compound  method  effective isotropic shear modulus μ [GPa]  effective isotropic Young modulus Y [GPa]  isotropic transverse contraction ratio  elastic stiffness c11 [GPa]  elastic stiffness c12 [GPa]  elastic stiffness c13 [GPa]  measured
L12 Ni3Al  LDA  95.6  251  0.312  286  190  190  shear modulus = 77.8 GPa (L1_2), Young's modulus = 203.1 GPa (polycrystal, 298 K), Poisson's ratio = 0.305 (cubic L12, ceramic, 300 K), C11 = 230 GPa, C12 = 149 GPa (L1_2, extrapolated to 0 K)